Li3YO3 (space group Pm-3m) was studied in r2SCAN, where its D_calc equals 3.02 g/cm3, its ΔE vs. competing phases equals 166 meV atom⁻¹ and its E_coh equals 4.98 eV per atom.
Within an optimally tuned hybrid (PBE-based, with a spin-orbit correction), MgCd2WO6 (space group R3) is found to have a calculated E_g,dir − E_g,fund (OT hybrid functional) of 0.15 eV.
W₃ReB₄ (space group Pmm2, orthorhombic) was studied in r2SCAN, where its shear modulus equals 173.8 GPa and its Young's modulus (Y) equals 449 GPa.
Within r2SCAN+rVV10, CuFeI₃ (space group C222₁, orthorhombic) is found to have a calculated E_gap of 0.70 eV.
Cs2TiF6 (space group P-3m1) was studied in PBE, where its calculated E_g (direct) equals 4.92 eV.
Sn₈Si₁₇O₃₂S₁₈ (space group R3̄m, rhombohedral) was studied in r2SCAN+rVV10, where its net magnetization equals 0.00 μB/atom.
Within r2SCAN, Li₂CoNi₃Ge₂ (space group P4̄m2, tetragonal) is found to have a calculated E_gap of 0.00 eV.
Cu₂ZnGa₂S₅ (space group C222₁, orthorhombic) was studied in r2SCAN, where its volume per atom equals 18.8 Å³/atom.
FePdOCl₃ (space group C2/m, monoclinic) was studied in r2SCAN+U+rVV10, where its net magnetization equals 0.00 μB/atom.
YNiC2 (space group Cc) was studied in r2SCAN, where its volume per atom equals 12.1 Å³/atom.
Cs₂P₂S₆ (space group Immm, orthorhombic) was studied in r2SCAN, where its D_calc equals 2.73 g/cm3, its ΔE vs. competing phases equals -69 meV atom⁻¹ and its E_coh equals 3.43 eV per atom.
Within r2SCAN, Y₂CoMnO₆ (space group P2₁/c, monoclinic) is found to have a D_calc of 5.92 g/cm3, a ΔE vs. competing phases of -13 meV atom⁻¹ and an E_coh of 6.18 eV per atom.
TiBeGe (space group P4/nmm, tetragonal) was studied in r2SCAN, where its bulk modulus B equals 136 GPa.
RuOCl2F (space group Immm) was studied in r2SCAN+rVV10, where its E_form equals -1.10 eV per atom.
RbYbI₃ (space group Pnma, orthorhombic) was studied in PBE, where its E_form equals -1.52 eV per atom.
β-Nb₂C was studied in PBE, where its bulk modulus B equals 240 GPa.
Within r2SCAN, Lu2PaS4 (space group P2/m) (remark: the magnetic order is undecided) is found to have a largest atom-resolved magnetic moment of 0.91 μ_B, a μ_0M of 0.10 T, an abs(P(E_F)) of 21 % and a min(E_non-FM) − E_FM of 2 meV per magnetic atom.
Within r2SCAN, Cu₂MnGa (space group Fm3̄m, cubic) is found to have an E_form of -0.14 eV per atom.
Au₃Cd₄ (space group I4̄3d, cubic) was studied in r2SCAN, where its net magnetization equals 0.00 μB/atom.
Experiment gives AgAlSe2 (I-42d) a band gap of 2.55 eV. chalcopyrite AgAlSe₂ was studied in r2SCAN+rVV10, where its calculated E_g (direct) equals 1.77 eV.
Within r2SCAN, La₂AlSi₂ (space group Immm, orthorhombic) is found to have a volume per atom of 23.6 Å³/atom.
Within r2SCAN, LuIr₄B₄ (space group P4₂/nmc, tetragonal) is found to have an E_form of -0.53 eV per atom.
Within r2SCAN+D3, Lu₂AgH₂ (space group I4/mmm, tetragonal) is found to have a net magnetization of 0.00 μB/atom.
CuAl₂PN₄ (space group I4̄2m, tetragonal) was studied in r2SCAN, where its calculated E_g (direct) equals 3.00 eV.
Na₃TaS₄ (space group P4̄2₁c, tetragonal) was studied in r2SCAN+rVV10, where its volume per atom equals 22.5 Å³/atom.
ZrFe₂P₂ (space group Pnma, orthorhombic) was studied in r2SCAN, where its D_calc equals 6.97 g/cm3 and its E_coh equals 5.18 eV per atom.
Within r2SCAN, Na₂BeNF (space group P6₃/mmc, hexagonal) is found to have a D_calc of 2.78 g/cm3 and an E_coh of 3.87 eV per atom.
Within r2SCAN+U, Fe₂AlO₄ (space group Imma, orthorhombic) is found to have a net magnetization of 0.00 μB/atom.
Within PBE0, BaCd2WO6 (space group R3) is found to have a calculated E_gap of 4.72 eV.
Fe4Co2IrPt (space group P4/mmm) was studied in r2SCAN, where its D_calc equals 11.81 g/cm3, its E_coh equals 5.30 eV per atom and its DOS at E_F equals 0.817 per eV per atom.
Within PBE+U, CmBO₃ (space group Pnma, orthorhombic) is found to have a high-frequency dielectric constant of 3.92, a lowest zone-center optical phonon frequency of -28 cm⁻¹ and a top of the phonon spectrum at Γ with the LO–TO correction applied of 1365 cm⁻¹.
Within r2SCAN+rVV10, Na₂InAlS₄ (space group I4̄, tetragonal) is found to have an E_form of -1.23 eV per atom.